## BaMn2As2 (space group I4/mmm, #139)
LAK results
cell length a: 4.232 angstrom
cell parameter along the c axis: 13.769 angstrom
expt.: a = 4.169, c = 13.473 Å (tetragonal ThCr2Si2-type, single crystal, 293 K, single-crystal x-ray diffraction)

## C15 ScAl2
rev-vdW-DF2 results
cell length a: 7.554 angstrom
expt.: a = 7.579 Å (MgCu2 type)